DFT results

DFT (r2SCAN) run on tungsten titanium oxide (WTi3O8) (space group C2/m), +2% biaxial strain parallel to (001) finished: total magnetic moment per atom = 0.2 μB per atom
DFT (r2SCAN) run on ReMoO6 (space group P4/mmm) finished: mean density of states in a window of roughly ±0.2 eV centred on E_F = 0.157 states/eV per atom
WC run on yttrium scandium oxide (YScO3) (space group P3m1) finished: V/N = 12 Å³ per atom
DFT (PBE) run on Re6IrPd intermetallic (space group P-6m2) finished: mass per unit volume = 19.85 g/cm3, average nearest-neighbor distance = 2.698 Å, a = 5.567 Å, c-axis lattice parameter = 4.412 Å, ⟨d⟩ from the Re site to its 12 NNs = 2.751 Å
DFT (r2SCAN) run on AuAg3 intermetallic (space group Cmmm) finished: theoretical VBM–CBM gap = 0.0 eV
MACE-MPA-0 (machine-learned potential) run on nickel silicide (NiSi2) (space group Fm-3m), +1.2% biaxial strain parallel to (001) finished: min. optical phonon freq. at Γ (imag. as negative) = 253.9 1/cm
MACE-MPA-0 (machine-learned potential) run on SnSi5Ge6 (space group Cm), -0.5% [010] uniaxial strain finished: strain energy per atom = 0.170 meV per atom, axial stress under uniaxial loading (tensile positive) = -0.473 GPa
PW91 run on zinc hafnium oxide (ZnHfO3) (space group R3c) finished: m_h* (harmonic average over directions) = 2.703 m₀
DFT (PBEsol) run on ordered Hf0.5Ti0.5O2 (space group I-4m2), +1% [001] uniaxial strain (remark: without LO-TO splitting) finished: top zone-centre optical mode = 686 1/cm
DFT (PBE) run on ordered Ge0.5Si0.5O2 (space group Fmmm) finished: electron effective mass = 0.53 m₀
SCAN run on ordered TaW0.5Mo0.5P2 (space group Pmm2), +1% [100] uniaxial strain finished: mean density of states in a window of roughly ±0.2 eV centred on E_F = 0.430 states/eV per atom
DFT (LDA) run on ordered W0.5Mo0.5SSe (space group P-6m2) finished: m_h* (harmonic average over directions) = 0.820 m₀
rVV10 run on SnTiS2Se2 (space group P3m1), -1% biaxial strain parallel to (0001) finished: V/N = 23 Å³ per atom
DFT (PBEsol) run on IrAgCuAl9 intermetallic (space group P4mm) finished: V/N = 15 Å³ per atom
WC run on spinel Mg2SiO4 finished: heat of formation = -2.9 eV atom⁻¹ [experiment: formation enthalpy -2130 kJ/mol (298.15 K)]
HSE03 run on palladium chromium oxide (PdCrO2) (space group C2/m) finished: largest atomic spin magnetic moment = 2.340 μ_B [experiment: PdCrO2 (R-3m): ordered moment 2.2 μB (for Cr, at 2 K, by neutron diffraction, on a single crystal)]
SevenNet-l3i5 (machine-learned potential) run on ordered Sn0.25Ge0.25Si0.5O2 (space group Pm) finished: modulus of rigidity (Hill average) = 138.3 GPa, Young's modulus (Voigt–Reuss–Hill average) = 346.6 GPa, ν_H = 0.253, longitudinal wave velocity of the polycrystalline aggregate = 8.738 km s⁻¹, S-wave velocity of the polycrystalline material = 5.024 km s⁻¹, θ_D from the mean sound velocity = 784.9 K
LDA (VWN) run on Hf3VS8 (space group P2/m) finished: total magnetic moment per atom = 0.1 μB per atom
DFT (LDA) run on CuGaI3Br (space group Cm) finished: V/N = 28 Å³ per atom
DFT (PBE) run on InGa2PAs2 (space group P3m1), +3% [11-20] uniaxial strain finished: a = 4.110 Å, c-axis lattice parameter = 10.08 Å, mass per unit volume = 4.809 g/cm3, average nearest-neighbor distance = 2.494 Å, smallest first-neighbour distance of indium = 2.579 Å, maximum first-shell bond length around indium = 2.609 Å
DFT (r2SCAN) run on ordered Ge0.5SiSn0.5C (space group Imm2), +0.75% biaxial strain parallel to (010) finished: mean density of states in a window of roughly ±0.2 eV centred on E_F = 0.236 states/eV per atom, strain energy per atom = 1.489 meV per atom, half-trace of the in-plane stress tensor (compression negative) = 2.069 GPa
r²SCAN+D3(BJ) run on GeBr4 (space group P-43m), +3% biaxial strain parallel to (001) finished: theoretical VBM–CBM gap = 2.8 eV
HSE06@PBE run on β-Si3N4, 2 GPa finished: theoretical VBM–CBM gap = 5.7 eV [experiment: Si3N4 (amorphous) at ambient pressure: band gap 5.0 eV (stoichiometric)]
DFT (r2SCAN) run on Zr5CN4 (space group C2/m), +2% biaxial strain in the (100) plane finished: V/N = 13 Å³ per atom